[SevenNet-l3i5 (machine-learned potential)] YScZr (I4mm): K0 = 61 GPa
[hybrid DFT (HSE06)] BaAgSn (P6̄m2): ⟨vF⟩ = 7.139 10⁵ m/s, shear modulus (VRH average) = 22.64 GPa, Young's modulus (Voigt–Reuss–Hill average) = 56.07 GPa, elastic stiffness constant C11 = 85.91 GPa, elastic stiffness constant C12 = 25.30 GPa, elastic stiffness constant C13 = 24.93 GPa
[WC] V5Al (Cmmm): N(E) within ~0.2 eV of EF = 1.006 states/eV per atom
[DFT (r2SCAN)] BeZnSe₂ (P3m1), -3% strain applied along the [0001] axis: length of lattice vector a = 3.846 angstrom, c = 6.134 angstrom, ρ_calc = 4.910 g/cm3, mean NN distance = 2.275 angstrom, shortest Se nearest-neighbour distance = 2.197 angstrom, largest Se–ligand distance in the first coordination shell = 2.400 angstrom
[PET-OMat-S (machine-learned potential)] Cu₂PtNiAl₂ (P4mm): V/N = 13.1 A^3/atom
[DFT-PBEsol] Ta₅Pt (Cmmm): ΔEf = -0.24 eV per atom
[PET-OMat-S (machine-learned potential)] Sc₃In₂Al₂N₇ (R3̄m), +2% (0001) biaxial strain, out-of-plane dimension fixed: elastic strain energy = 13.08 meV per atom, average in-plane normal stress (+ tensile, − compressive) = 9.085 GPa
[DFT (r2SCAN)] Hg₃Zn₂Te₅ (I4̄m2), -2.4% strain applied along the [001] axis: length of lattice vector a = 4.552 angstrom, c = 31.27 angstrom, ρ_calc = 7.023 g/cm3, mean NN distance = 2.732 angstrom, shortest Te nearest-neighbour distance = 2.673 angstrom, largest Te–ligand distance in the first coordination shell = 2.827 angstrom
[DFT (LDA)] L10 MnPd: N(E) within ~0.4 eV of EF = 0.518 states/eV per atom, maximum spin magnetic moment on a single atom = 3.600 μB; vs expt.: MnPd (CuAuI type, P4/mmm): ordered moment = 4.4 μB (for Mn, 298 K, neutron diffraction)
[r2SCAN+D4] CuAgGaBO₄ (I4̄): V/N = 10.3 A^3/atom
[DFT-PBEsol] V₄WRu (P4/mmm) (remark: without LO-TO splitting): ω_max(Γ) = 335 1/cm
[rigid-ion Morse (force field)] normal spinel MgAl₂O₄, -1% strain applied along the [110] axis: V/N = 9.4 A^3/atom; vs expt.: unstrained MgAl2O4 (Fd-3m): volume = 9.87 Å³/atom (diffraction)
[DFT (LDA)] Mg2Si2P3As (C2): electron band mass = 0.34 m0
[HSEsol] Ir5Ag (P4/mmm): calculated bandgap = 0.00 eV
[DFT-PBEsol] Zn₆SeSTe₄ (I222), -1.6% isotropic strain within the (010) plane (remark: without LO-TO splitting): ω_max(Γ) = 282 1/cm
[PET-OMat-S (machine-learned potential)] BaAl₂Si₂ (P3̄m1): shear modulus (VRH average) = 23.04 GPa, Young's modulus (Voigt–Reuss–Hill average) = 60.04 GPa, elastic stiffness constant C11 = 92.95 GPa, elastic stiffness constant C12 = 26.40 GPa, elastic stiffness constant C13 = 32.26 GPa, elastic stiffness constant C33 = 89.58 GPa
[SevenNet-l3i5 (machine-learned potential)] TiTaAl₄ (Amm2): ΔEf = -0.39 eV per atom
[DFT-PBEsol] Ta3Pd2 (I4/mmm), +1% biaxial strain in the (001) plane (remark: doubtful): elastic strain energy = 2.971 meV per atom
[MS0] MgZnSSe (Pmm2), -1% isotropic strain within the (001) plane: V/N = 22.6 A^3/atom
[DFT (r2SCAN)] Pb4GeSn3 (Cm): N(E) within ~0.2 eV of EF = 0.167 states/eV per atom
[AM05] V₂Co₃ (I4/mmm), at p = 16 GPa: N(E) within ~0.2 eV of EF = 0.973 states/eV per atom, spin polarization around the Fermi energy = -19.89 %, maximum spin magnetic moment on a single atom = 1.007 μB
[CAM-B3LYP] Pb₅S₃Se₂ (R3̄m), -3% strain applied along the [0001] axis: V/N = 28.2 A^3/atom
[sX-LDA] CdHgSeTe (Pm), +0.8% strain applied along the [001] axis: calculated bandgap = 0.31 eV
[HSEsol] SnZr₂S₃Se₃ (P3m1): calculated minimum vertical band gap = 1.961 eV
[DFT-PBEsol] NbCo₂Cu (Fm3̄m), +1.5% isotropic strain within the (001) plane (remark: without LO-TO splitting): ω_max(Γ) = 249 1/cm
[r2SCAN+SOC] BaPt₄Cd (F4̄3m), +2% isotropic strain within the (001) plane: V/N = 19.8 A^3/atom
[DFT-PBEsol] In₂AlAsSb₂ (I4̄m2), +1.5% isotropic strain within the (001) plane: lowest ω_opt(Γ) (< 0 if imaginary) = 44.19 1/cm, average lattice thermal conductivity at room temperature = 11.84 W m-1 K-1, κL (⊥ c, 300 K) = 13.10 W m-1 K-1, mean κ_lat of the monoisotopic crystal at room temperature = 11.90 W m-1 K-1
[DFT (r2SCAN)] InAl5N6 (P31m): lowest ω_opt(Γ) (< 0 if imaginary) = 177.2 1/cm, average lattice thermal conductivity at room temperature = 83.65 W m-1 K-1, lattice thermal conductivity in the c direction at room temperature = 88.30 W m-1 K-1, mean κ_lat of the monoisotopic crystal at room temperature = 83.91 W m-1 K-1
[hybrid DFT (HSE06)] PdNi₂Sn₄ (R3̄m): V/N = 18.9 A^3/atom
[MACE-MPA-0 (machine-learned potential)] AgZnSbO₄ (I4̄): lowest ω_opt(Γ) (< 0 if imaginary) = 41.40 1/cm
[evGW0@PBEsol] MgCd₇Te₈ (P3m1): calculated minimum vertical band gap = 1.456 eV
[DFT (r2SCAN)] Sc2CoIn (P4/mmm): V/N = 19.1 A^3/atom